PBE predicts that ScGaO3 [Cm] has a calculated widest DOS gap near the Fermi level E_F of 2.803 eV and a calculated energy of the lowest unoccupied state relative to the highest occupied state of 2.803 eV.
PBE gives the (100) facet of Cd5Se3Te2 [Imm2, no. 44] (t_film = 9.0 Å) a specific surface energy of 0.23 J/m2.
HSE06 predicts that the (100) surface of rutile GeO2 [P42/mnm] (4.5 Å film) has a calculated band gap E_g of 4.10 eV. In experiments on bulk GeO2 (rutile, P42/mnm), the band gap is 4.68 eV.
vdW-DF-cx predicts that Zr substituting for Y in LaYO3 [P3m1] (1 in 6) has a calculated widest DOS gap near the Fermi level E_F of 3.226 eV and a calculated energy of the lowest unoccupied state relative to the highest occupied state of 0.091 eV.
PET-OMAD-S+D3(BJ) (machine-learned potential) predicts that ZnSe has a V/N of 21.7 Å3/atom. When it is measured, the volume is 22.55 Å³/atom (diffraction).
PBEsol gives Cl substituting for B in YB2C2 [P4/mbm] (1 in 16) (remark: doubtful: a label or description may not fit the structure that was computed) a ⟨d_NN⟩ (dopant site, 3-fold coordination) of 2.200 Å.
PBE0@PBE predicts that the (100) facet of Li2CN2 [I4/mmm, no. 139] (t_film = 5.6 Å) has a VBM depth below vacuum of 6.07 eV.
PET-OMat-S (machine-learned potential) gives Fe2CoNi [I-4m2] a compression modulus of 163 GPa.
PBE gives the (010) facet of TaCrO4 [Cmmm, no. 65] (t_film = 6.6 Å) a highest spin magnetic moment among all atomic sites of 2.773 Bohr magnetons.
r²SCAN predicts that C on the N site (CN) (next to 6 Sc) in In2Sc5N7 [C2/m, no. 12] (1/14 substitution) (remark: doubtful) has a net μ_spin per cell of 0.387 Bohr magnetons and a highest spin magnetic moment among all atomic sites of 0.141 Bohr magnetons.
PET-OMAD-S (machine-learned potential) gives VNb2Ta3N6 [P31m, no. 157] a Voigt–Reuss–Hill shear modulus of 164.1 GPa, a VRH Young's modulus of 413.2 GPa, a second-order elastic constant C11 of 465.7 GPa, a second-order elastic constant C12 of 211.4 GPa, a second-order elastic constant C13 of 154.1 GPa and a second-order elastic constant C33 of 603.9 GPa.
PBEsol predicts that the (11-20) surface of Ag2Al5 [R-3m] (5.7 Å film) has a calculated band gap E_g of 0.00 eV.